Calculated properties

[r²SCAN, against HSE06's band edges] rock-salt BaSe [Fm-3m], K on Ba's site: energy of the defect's acceptor level (E_VBM = 0) = 0.36 eV, deepest defect transition level, from the nearer of the VBM and CBM = 0.36 eV, peak position of the acceptor luminescence band = 2.09 eV, classical capture barrier height in the configuration coordinate diagram = 2.86 eV
[HSE] monoclinic yttrium bismuth oxide YBi15O24 [Pm, no. 6]: computed Eg (with SOC) = 2.44 eV
[r²SCAN] rhombohedral WBiBaKO6 [R3, no. 146]: D_calc = 7.22 g/cm3, E_compound − E_competing phases = 52 meV per atom, cohesive energy (E_coh) = 5.30 eV atom⁻¹
[r²SCAN+rVV10] hexagonal magnesium platinum thallium antimonide MgPt3TlSb [P63/mmc, no. 194]: shear modulus of elasticity = 50 GPa, tensile modulus = 134 GPa
[r²SCAN+rVV10] TaS [R-3m]: volume = 19.0 Å^3/atom
[r²SCAN] tetragonal lanthanum yttrium oxide LaYO2 [P4mm, no. 99]: shear modulus of elasticity = 26 GPa, tensile modulus = 67 GPa
[r²SCAN] BaBi2O4 [P1]: shear modulus of elasticity = 15 GPa, tensile modulus = 40 GPa
[r²SCAN] orthorhombic potassium vanadium oxide K3VO4 [Pnma, no. 62]: volume = 17.4 Å^3/atom [experimental value: K3VO4 (I-42m): volume 17.82 Å³/atom (diffraction)]
[r²SCAN+rVV10] rutile MnO2: computed E_gap = 1.03 eV [experimental value: band gap 0.25 eV (pyrolusite)]
[r²SCAN+rVV10] orthorhombic cesium cadmium sulfide Cs2Cd3S4 (001) surface [Ibam, no. 72]: specific surface energy = 0.36 J/m2
[r²SCAN] monoclinic SnAs2O7 [P21, no. 4]: volume = 14.8 Å^3/atom
[r²SCAN] orthorhombic actinium silicide AcSi [Cmcm, no. 63]: D_calc = 7.32 g/cm3, E_compound − E_competing phases = 7 meV per atom, cohesive energy (E_coh) = 4.75 eV atom⁻¹, total DOS at the Fermi energy = 0.49 per eV per atom
[r²SCAN] rhombohedral ytterbium niobium carbide Yb6Nb13C18 [R-3, no. 148]: volume = 12.4 Å^3/atom
[r²SCAN+U] tetragonal strontium manganese iron oxide Sr6Mn2Fe2O13 [P4/mmm, no. 123]: largest site-resolved magnetic moment = 3.72 Bohr magnetons, saturation magnetic polarisation Js = 0.00 T, energy of the lowest non-ferromagnetic order relative to the ferromagnetic state = -91 meV per magnetic atom
[HSE] triclinic VMoO6H [P-1, no. 2]: computed E_gap = 3.86 eV
[r²SCAN] rhombohedral intermetallic Ba2Mg14Pt8Cu21 [R-3m, no. 166]: K0 = 68 GPa
[r²SCAN] monoclinic Be2PbBPO7 [Pc, no. 7]: K0 = 77 GPa
[r²SCAN] L12 Fe3Al [Pm-3m], (111) surface: specific surface energy = 2.20 J/m2
[r²SCAN] trigonal nickel copper gallium silicide Ni6Cu3Ga2Si [P-3m1, no. 164]: K0 = 194 GPa
[r²SCAN] triclinic sodium copper oxide NaCu4O5 [P-1, no. 2]: enthalpy of formation = -0.88 eV atom⁻¹
[HSE] Ca2PtO4 [P-62m]: computed E_gap = 2.81 eV
[r²SCAN] Hf2ZrAl [I4/mmm]: enthalpy of formation = -0.23 eV atom⁻¹
[HSE06, as a correction to r²SCAN] monoclinic calcium dysprosium tantalum oxide Ca2DyTaO6 (010) surface [Pc, no. 7], against: GaAs (remark: 4f levels left out): HSE06 depth of the valence band maximum below the vacuum level = 7.18 eV, E_vac − EC (HSE06) = 1.06 eV
[r²SCAN] orthorhombic bismuth niobium oxide BiNb2O6 [Pmc21, no. 26]: volume = 13.7 Å^3/atom